Simulation summary

PBEsol, Reuss's bound at 300 K predicts that UCoC$_2$ (No. 129) has a Reuss-averaged bulk modulus at 300 K (PBEsol) of 267.7 GPa.
PBEsol, Reuss's bound at 300 K predicts that α-CuGaO$_2$ has a Reuss-averaged bulk modulus at 300 K (PBEsol) of 152.1 GPa. In the lab, CuGaO2 (R-3m) shows a bulk modulus of 202 GPa (delafossite, powder).
PBEsol, Reuss's bound at 300 K gives Ba$_4$Mo$_6$O$_{19}$ (No. 197) a Reuss-averaged bulk modulus at 300 K (PBEsol) of 112.2 GPa.
PBEsol, Reuss's bound at 300 K gives NiZn$_2$ (No. 63) a Reuss-averaged bulk modulus at 300 K (PBEsol) of 138.4 GPa.
PBEsol, Reuss's bound at 300 K predicts that LiTb$_4$Ga$_6$Al$_6$ (No. 229) has a Reuss-averaged bulk modulus at 300 K (PBEsol) of 69.6 GPa.
PBEsol, Reuss's bound at 300 K gives C15 LuCo$_2$ a Reuss-averaged bulk modulus at 300 K (PBEsol) of 133.9 GPa.
PBEsol, Reuss's bound at 300 K gives Ca$_2$Al$_3$O$_6$ (No. 217) a Reuss-averaged bulk modulus at 300 K (PBEsol) of 46.8 GPa.
PBEsol, Reuss's bound at 300 K gives CoB (No. 62) a Reuss-averaged bulk modulus at 300 K (PBEsol) of 313.4 GPa.
PBEsol, Reuss's bound at 300 K predicts that La$_3$Si$_6$N$_{11}$ (No. 100) has a Reuss-averaged bulk modulus at 300 K (PBEsol) of 150.1 GPa.
PBEsol, Reuss's bound at 300 K gives Rb2Ba2Mg7Ga4F24 (Fd-3m) a Reuss-averaged bulk modulus at 300 K (PBEsol) of 55.9 GPa.